[PBEsol] Cd3Zn2Se2Te3 (No. 44), (1 0 0) slab, 8.7 Å thin film: theoretical direct band gap = 1.316 eV
[r2SCAN+D3(BJ)] CaSe2O5 (No. 15), (0 0 1) slab, 13.4 Å thin film: theoretical direct band gap = 3.726 eV
[HISS] InGaSTe (No. 160): theoretical direct band gap = 1.668 eV, harmonic average of the effective mass of holes over crystal directions = 0.327 m_0
[HSE06] K2NaNbO4 (No. 82), (1 0 0) slab, 8.6 Å thin film: theoretical direct band gap = 4.680 eV
[HISS+SOC] PbSe2 (I4/mcm): theoretical direct band gap = 0.745 eV
[HISS+SOC] CdHg2S3 (No. 36), (1 0 0) slab, 18.6 Å thin film: theoretical direct band gap = 1.960 eV
[PBEsol] Bi2Se3 (No. 11): theoretical direct band gap = 0.932 eV; vs experiment: Bi2Se3 (tetradymite, R-3m): band gap = 0.27 eV (298 K)
[PBEsol] CaPb4S5 (No. 71), (0 1 0) slab, 8.8 Å thin film: theoretical direct band gap = 1.096 eV
[HSE12s] CdS (No. 160), (11-20) slab, 8.2 Å thin film: theoretical direct band gap = 2.856 eV; vs experiment: bulk CdS (P63mc): band gap = 2.42 eV
[WC] KLi2Sb (No. 59), (1 0 0) slab, 14.2 Å thin film: theoretical direct band gap = 1.155 eV
[r²SCAN] CdHg2S2Se (No. 36), (0 1 0) slab, 7.3 Å thin film: theoretical direct band gap = 1.271 eV
[r2SCAN+D3(BJ)-ATM] ScOBr (No. 59), 2D form, 3-layer-thick film: theoretical direct band gap = 3.855 eV
[HSE06] AlNbO4 (No. 18), (0 1 0) slab, 4.9 Å thin film: theoretical direct band gap = 4.208 eV
[HSE12s] Mg2ZnO3 (No. 129): theoretical direct band gap = 5.296 eV
[N12-SX] Ir2S3 (No. 60), (0 1 0) slab, 12.0 Å thin film: theoretical direct band gap = 0.968 eV
[HSE06] FrYO2 (No. 194), (11-20) slab, 5.3 Å thin film: theoretical direct band gap = 2.329 eV